NaHSe (C2/m) | optB88-vdW | calculated band-gap energy 2.44 eV
monoclinic Nb16AgAu (C2/m, No. 12) | HSE | calculated band-gap energy 0.00 eV
orthorhombic LuGeSi (Cmcm, No. 63) | r²SCAN | calculated band-gap energy 0.00 eV
monoclinic ordered SnSe0.25S0.75 (Cm, No. 8), Cm-type order, 50% pairs of dissimilar atoms | r²SCAN0 | calculated band-gap energy 1.40 eV; vs expt.: SnSe0.25S0.75 (alloy, orthorhombic, Pnma): smallest direct gap = 1.2 eV (film, UV-Vis transmission)
cubic TaNiGa (F-43m, No. 216) | HSE | calculated band-gap energy 0.48 eV
BiNbO4 (P-1), +1% biaxial strain in the (010) plane | r²SCAN0 | calculated band-gap energy 4.90 eV; vs expt.: BiNbO4 (P-1): optical gap = 3.36 eV (at an unstated temperature, by diffuse reflectance, on a polycrystal)
triclinic C18H10Cl2 (P-1, No. 2), P = 4 GPa | DD-PBE0 | calculated band-gap energy 1.93 eV
cubic Hf3Pd (Pm-3n, No. 223) | SCAN | calculated band-gap energy 0.00 eV